With PET-OMAD-S+D3(BJ) (machine-learned potential), we obtain for Al6InN12Sc2Y3 (space group P31m) a formation energy of -1.3 eV/atom.
With DFT-PBE, we obtain for Al6SbP2As3 (space group Cm) a formation energy of -0.5 eV/atom.
With DFT-PBE, we obtain for the (100) face of zirconia (space group P42/nmc) (5.4 Å thick film) (remark: doubtful: it includes the strain energy of another functional's geometry) a surface energy of 1.6 J/m2. When ZrO2 (tetragonal, P42/nmc) is measured, the mean surface energy is 0.9 J/m² (nanostructure, surface enthalpy, nanocrystalline samples, area from XRD crystallite size, oxide melt solution calorimetry).
Calculations on a neutral Nb monovacancy (V_{Nb}) in C2NbSi (space group P63mc) (supercell of 32 atoms) with DFT (LDA) yield a mean outward shift of the defect site's first shell of neighbours of 0.093 Å and a largest shift of a host atom of 0.099 Å.
Calculations on a neutral Ge monovacancy (V_{Ge}) in GeO6Si2 (space group C2) (relative to the pure elements, supercell of 36 atoms) with MACE-MPA-0+D3(BJ) (machine-learned potential) yield a formation energy of 12.6 eV.
With LAK, we obtain for SnZn3O4 (space group Cm) (remark: doubtful: it includes the strain energy of another functional's geometry) a formation energy of -1.6 eV/atom.
With AM05, we obtain for the (110) face of body-centered cubic gold (9.3 Å thick film) a work function of 5.2 eV. Measurements on Au (fcc, Fm-3m) find a work function of 5.37 eV ((110) face).
With DFT-PBEsol, we obtain for the (001) face of C3Hf2Ti (space group Immm) (4.8 Å thick film) a mean distance to the nearest neighbour of 2.187 Å, a distance between the film's outermost nuclei of 3.016 Å and a shortest distance between two atoms of 2.178 Å.
Calculations on a neutral Al vacancy (site 2 of 3) in Ga3Al3As5Sb (space group P3m1) (36-atom cell, from the pure elements) with DFT-PBE yield a formation energy of 3.6 eV.
With DFT (LDA), we obtain for Zr2SnGeSi2N8 (space group Pm) (remark: doubtful) a hole mass (harmonic mean over directions) of 1.596 m_e.
Calculations on the (001) face of C3HfTa2 (space group I4/mmm) (20.2 Å thick film) with DFT-PBEsol yield a surface energy of 1.9 J/m2.
With DFT-PBEsol, we obtain for the (0001) face of Ga3Pt2 (space group P-3m1) (21.0 Å thick film) a mean distance to the nearest neighbour of 2.544 Å, a distance between the film's outermost nuclei of 19.27 Å and a shortest distance between two atoms of 2.487 Å.
Calculations on the (010) surface of Ge2N2O (space group Cmc21) (8.7 Å film) with PBE0@PBE yield a calculated band gap of 3.9 eV.
Calculations on a Mn-on-Ti substitution (Mn_{Ti}) in O4TaTi (space group I41md) (1 out of 6) with DFT-PBE yield a density of states within about 0.4 eV of the Fermi level of 0.349 states/eV per atom, a spin polarisation near the Fermi level of 60.27 %, a net spin moment of the cell of 8.97 μB and a largest spin moment on one atom of 3.934 μB.
Calculations on Ni6In2BiSb (space group Pmm2) with DFT-PBEsol yield a density of states within about 0.4 eV of the Fermi level of 0.594 states/eV per atom, a shear modulus (Hill average) of 50.40 GPa, a Young's modulus (Hill average) of 134.4 GPa and a Poisson's ratio (Hill average) of 0.334.
Calculations on half-Heusler GeHfPt (space group F-43m) with AM05 yield a hole mass (harmonic mean over directions) of 0.326 m_e.
With PET-OMat-S+D3(BJ) (machine-learned potential), we obtain for a neutral Ga antisite on the S site (Ga_{S}) in Ga4SSe2Te (space group P3m1) (relative to the pure elements, supercell of 32 atoms) a formation energy of 2.7 eV.
With DFT-PBEsol, we obtain for NaSScTe (space group R3m) a lowest optical phonon at the zone centre (negative if imaginary) of 124.7 cm⁻¹.
With PBE+D3(BJ), we obtain for the (010) face of AlB2InSb4 (space group Cm) (8.1 Å thick film) (remark: doubtful: it includes the strain energy of another functional's geometry) a surface energy of 0.5 J/m2.
With GFN1-xTB (tight binding), we obtain for Al3AsGa3P5 (space group Cm) a volume of 22 Å³/atom.
With PET-MAD-S 1.6 (machine-learned potential), we obtain for S5Se2Sn4Te (space group Cm) a formation energy of -0.4 eV/atom.
With DFT-r2SCAN, we obtain for ZrV2 (space group I41/amd) (under +2.4% of biaxial strain in the (001) plane) a density of states within about 0.4 eV of the Fermi level of 1.892 states/eV per atom.
With DFT-HSE06, we obtain for the (11-20) face of Ge2Si3Sn (space group P3m1) (hydrogen-terminated film, 4.0 Å thick) a calculated band gap of 2.8 eV.
Calculations on SiSn5 (space group P-3m1) with DFT-HSE06 yield a calculated gap between filled and empty levels of 0.066 eV.
With DFT (LDA), we obtain for a neutral Te vacancy (site 3 of 5) in As2Sb2SeTe5 (space group Cm) (30-atom cell) a calculated widest gap near the Fermi level of 0.205 eV and a calculated gap between filled and empty levels of 0.205 eV.
Calculations on a neutral Pd monovacancy (V_{Pd}) in PdSSe (space group Pca21) (relative to the pure elements, supercell of 24 atoms) with DFT (LDA) (remark: doubtful: it includes the strain energy of another functional's geometry) yield a formation energy of 1.9 eV.
With MACE-MPA-0 (machine-learned potential), we obtain for HTaV (space group Cm) a volume of 11 Å³/atom.
With DFT (LDA), we obtain for a sheet of TaNbS4 a density of states within about 0.4 eV of the Fermi level of 0.637 states/eV per atom.
Calculations on a two-dimensional crystal of PdPt2S5Se with DFT-HSE06 (remark: doubtful) yield an ionization potential of 6.9 eV.
Calculations on the (0001) face of corundum-type gallium oxide (6.8 Å thick film) with PBE+D3 (remark: doubtful: it includes the strain energy of another functional's geometry) yield a surface energy of 1.1 J/m2.
Calculations on Hg4S4SeTe3Zn4 (space group P3m1) with DFT-PBE yield a density of 6.256 g/cm³, a mean distance to the nearest neighbour of 2.481 Å, a lattice constant a of 8.533 Å, a lattice constant c of 6.961 Å, a mean distance from Se to its 4 nearest neighbours of 2.568 Å and a mean distance from Te to its 4 nearest neighbours of 2.704 Å.
With DFT (LDA), we obtain for a neutral Re-on-Ir antisite in Ti4NbReIr2 (space group R-3m) (32-atom cell) a density of states within about 0.4 eV of the Fermi level of 0.694 states/eV per atom.